Simulation summary

- hexagonal Cd2SSe (P-6m2), +1.2% biaxial strain in the (0001) plane: r2SCAN volume 22.3 Å³ per atom
- rhombohedral LiCuH2 (R-3m), started as C2/m: r2SCAN+D3(BJ) (remark: doubtful: it includes the strain energy of another functional's geometry) ΔE relative to P4/mmm 9.31 meV per atom
- tetragonal PrBiTe2Cl2 (P4mm): PBE+D3(BJ) lattice parameter along the a axis 4.464 Å, c 8.234 Å, ρ_calc 6.840 g cm⁻³, average nearest-neighbour interatomic distance 2.924 Å, shortest Bi nearest-neighbour distance 2.948 Å, longest center-to-vertex distance in the Bi coordination polyhedron 3.298 Å
- zinc-blende GaN (F-43m), -1.5% uniaxial strain along [111]: HSE06@PBE calculated E_gap 2.75 eV [observed: unstrained GaN (cubic, F-43m): band gap = 3.23 eV (300 K)]
- cubic Cd3ZnS4 (P-43m), +1.5% shear strain between [001] and [110]: HSE06@PBE calculated E_gap 2.29 eV
- tetragonal MnFeCo6 (P4/mmm), -1.2% biaxial strain in the (100) plane: PBEsol c 6.842 Å, ρ_calc 9.513 g cm⁻³, average nearest-neighbour interatomic distance 2.407 Å, shortest Fe nearest-neighbour distance 2.434 Å, longest center-to-vertex distance in the Fe coordination polyhedron 2.454 Å, out-of-plane strain normal to (100) 0.027 %
- tetragonal HfZr3O8 (P-4m2), +4.5% shear strain between [001] and [110]: PBE calculated E_gap 4.13 eV
- Cd4S3Te (P3m1), -3.6% biaxial strain in the (0001) plane, other dimensions held: Stillinger-Weber (force field) lowest optical phonon frequency at Γ (imaginary shown as negative) 49.90 cm⁻¹
- tetragonal W3MoO12 (I4mm), at 6 GPa: r2SCAN volume 13.6 Å³ per atom
- trigonal Ge3Br2I4 (P-3m1), -2% biaxial strain in the (0001) plane: rev-vdW-DF2 energy relative to the unstrained structure 4.233 meV per atom, mean in-plane stress (negative in compression) -1.011 GPa
- hexagonal-diamond Ge (P63/mmc), +3.6% biaxial strain in the (0001) plane: GFN1-xTB (tight binding) energy relative to the unstrained structure 25.37 meV per atom, mean in-plane stress (negative in compression) 4.267 GPa
- tetragonal TiMoRu2 (P4/mmm): MACE-MPA-0 (machine-learned potential) volume 14.5 Å³ per atom
- GaTe, sheet: SCAN VBM depth below vacuum 5.47 eV
- ScPb2NbO6 (Amm2), -1.5% biaxial strain in the (100) plane: PBEsol calculated min. direct gap 2.758 eV [observed: unstrained ScPb2NbO6 (alloy, Pm-3m): band gap = 3.2 eV (optical absorption edge)]
- HfNbC2 (P4/mmm), -1.6% biaxial strain in the (100) plane: r2SCAN volume 11.5 Å³ per atom
- HfSiO4 (Fmmm), -1.2% biaxial strain in the (100) plane: MACE-MPA-0 (machine-learned potential) energy relative to the unstrained structure 2.509 meV per atom, mean in-plane stress (negative in compression) -1.386 GPa
- rhombohedral TiTaC2 (R3m): PBE ρ_calc 7.665 g cm⁻³, average nearest-neighbour interatomic distance 2.063 Å, lattice parameter along the a axis 3.386 Å, c 16.55 Å, ⟨d_NN⟩ (Ta site, 4-fold coordination) 2.078 Å
- rhombohedral Mn2Ni4InGa (R-3m), -3.6% uniaxial strain along [1-100]: PBEsol volume 12.4 Å³ per atom
- InGaO3 (I4/mcm), at 6 GPa: PBE0@PBE (remark: doubtful: the pseudopotential, basis or grid may have caused an error) calculated min. direct gap 2.455 eV [observed: InGaO3 (β-Ga2O3 type, C2/m) at ambient pressure: band gap = 3.3 eV (approximate)]
- rhombohedral Be3ZnSSe3 (R3m): PBE lowest optical phonon frequency at Γ (imaginary shown as negative) 108.5 cm⁻¹, direction-averaged optical dielectric constant 6.090, zero-frequency electronic refractive index (directional average) 2.468, double refraction (n_e − n_o) -0.010
- orthorhombic HfZr2TiO8 (Amm2): MACE-MPA-0 (machine-learned potential) volume 11.3 Å³ per atom
- tetragonal In3Al2N5 (I-4m2): MACE-MPA-0+D3(BJ) (machine-learned potential) volume 13.3 Å³ per atom
- cubic CsCl (Pm-3m), -1.5% biaxial strain in the (110) plane: LDA volume 30.8 Å³ per atom [observed: unstrained CsCl (Pm-3m): volume = 34.84 Å³/atom (diffraction)]
- tetragonal La2RuAlO6 (I4/m), -1% biaxial strain in the (001) plane: PBE magnetic moment per atom 0.10 Bohr magnetons per atom